B1 TiC by PBE → E_form -0.91 eV/atom [experiment: formation enthalpy = -183.4 kJ/mol (298 K)]
MoTi₄CN₄ (Imm2) by PBE → D(E) averaged from about 0.2 eV below to about 0.2 eV above E_F 0.460 states/eV per atom, isotropic shear modulus μ (Hill approximation) 168.5 GPa, aggregate Young's modulus Y (VRH) 422.0 GPa
half-Heusler PdScSb, +2.25% equibiaxial strain in (110) by HSEsol → calculated band-gap energy 0.26 eV [experiment: unstrained PdScSb (F-43m): band gap = 0.23 eV]
TiCr2Sn6 (C222) by PBE (remark: doubtful) → mean atomic volume 21.2 A^3/atom